Calculated properties

RbLa3Hf4Sb2Te2O24 (P-3) by r²SCAN => shear modulus G 40 GPa, modulus of elasticity 105 GPa
Tl4SeCl2 (I-42d) by G₀W₀@r²SCAN (with r²SCAN's spin-orbit coupling added) => calculated minimum direct band gap (G0W0+SOC) 2.07 eV, calculated minimum direct gap minus fundamental gap from G0W0 with spin-orbit coupling 0.18 eV
LiLaNdSbO6 (P-1) by HSE06 (remark: 4f levels left out) => calculated energy band gap 5.99 eV
KLa5C2Cl10 (P2_1/c) by r²SCAN+rVV10 => average volume per atom 26.4 Å^3/atom; vs observed: volume 26.64 Å³/atom (diffraction)
MnSi2 (I4/mmm) by PBEsol => maximum on-site magnetic moment 1.02 μ_B, saturation magnetic polarisation Js 0.00 T, absolute value of the spin polarization at EF 0.00 %, energy by which FM order is favored over the best competing order -9 meV per magnetic atom
Au3Ti10N9 (R-3m) by r²SCAN => surface energy of the most stable facet and termination in the N-rich limit 0.87 J/m^2, WF of the most easily formed facet in its most stable termination at the nitrogen-rich chemical potential limit 4.88 eV
Er2Pt9Ga3 (C2/c) by r²SCAN => shear modulus G 47 GPa, modulus of elasticity 131 GPa
LiCuMgSiS4 (I-4) by r²SCAN => bulk modulus K 60 GPa
RaPd5 (P6/mmm) by PBEsol => shear modulus G 44 GPa, modulus of elasticity 117 GPa
MoBTe3 (P-3m1), start: r²SCAN by GW (G₀W₀@r²SCAN) => calculated energy band gap 1.23 eV
Os2Si2TeSe (P21) by PBEsol => shear modulus G 110 GPa, modulus of elasticity 269 GPa
Ta5C3N3 (P-31m) by r²SCAN => net magnetization 0.00 μB per atom
BSe (010) surface (Cmc2_1) by r²SCAN+rVV10 => specific surface energy 0.58 J/m^2
Mg4Sc5In3S16 (P2), point defect Mg_In by r²SCAN+rVV10, against HSE06's band edges => position of the defect's donor level below E_CBM 2.31 eV, EA − EV 0.63 eV, depth ΔE of the deepest defect level from the closer of Ec and Ev 0.63 eV
AlAsS3 (Cmc2_1) by rev-vdW-DF2 => E_form -0.61 eV per atom
Zn10Ti19O48 (C2) by HSE06 => ε∞ 4.53, frequency of the lowest-lying optic mode at the zone centre 54 cm^-1, maximum zone-center phonon frequency with LO-TO splitting 855 cm^-1